When Br substituting for O (site 1 of 2) in ScAlO3 perovskite [Pnma] (1 in 24) is calculated with optB88-vdW (remark: doubtful: the cell, or its vacuum, may be too small for this result), the largest single-site spin moment (m_max) is 0.394 μB.

We ran HSE06 on the (010) face of Ag2SnSe3 [Imm2] (6.3 Å thick film) and found that its calculated direct band gap is 0.924 eV.

When InCrO3 [Pnma] is calculated with r²SCAN (remark: not the ground state), the average volume per atom is 10.5 Å³/atom.

We ran r²SCAN on Nb at the Ti position (next to 3 C and 3 N) in Ti2Mo2CN3 [P3m1] (1-in-8 replacement) (remark: doubtful: the cells may differ in a second way, such as a distortion that only some of them made, so their differences needn't come from the stated change) and found that its density of states N(E) averaged over approximately EF ± 0.4 eV is 0.344 states/eV per atom, its DOS spin polarization near EF is -7.80 % and its total spin moment per cell is 3.018 μB.

We ran r²SCAN on the (110) surface of Sc2MoMn [P4mm] (8.5 Å film) and found that its mean distance to the closest neighbouring atom is 2.564 Å, its separation of the film's two opposite outermost atomic planes is 6.992 Å and its shortest interatomic contact is 2.337 Å.

When Ta3NbGa2 [Amm2] is calculated with PET-OMAD-S (machine-learned potential), the formation energy from the elements is -0.12 eV atom⁻¹.

When Mg4YPt5 [P4/mmm] is calculated with r2SCAN+SOC, the density of states N(E) averaged over approximately EF ± 0.4 eV is 0.303 states/eV per atom.

When TaAg5Pt3 [Imm2] is calculated with GGA-PBEsol, the average distance between Ag and its 12 nearest neighbours is 2.843 Å.

When L12 Pt3Sn [Pm-3m] is calculated with r²SCAN, the formation energy from the elements is -0.39 eV atom⁻¹. As measured, Pt3Sn (Pm-3m) has a formation enthalpy of -200 kJ/mol (give or take 0.022, at 298 K, by direct calorimetry).

We ran r²SCAN on Ga at the Zr position (6-fold site) in hexagonal ZrO (1-in-18 replacement) and found that its substitution energy is 3.81 eV.

When the (11-20) surface of Rh2Zn4GeSi [P-6m2] (4.1 Å film) is calculated with r²SCAN, the γ_surf is 1.40 J m-2.

When Mg2Zr2Cd [I4/mmm] is calculated with MACE-MPA-0 (machine-learned potential), the average volume per atom is 21.9 Å³/atom.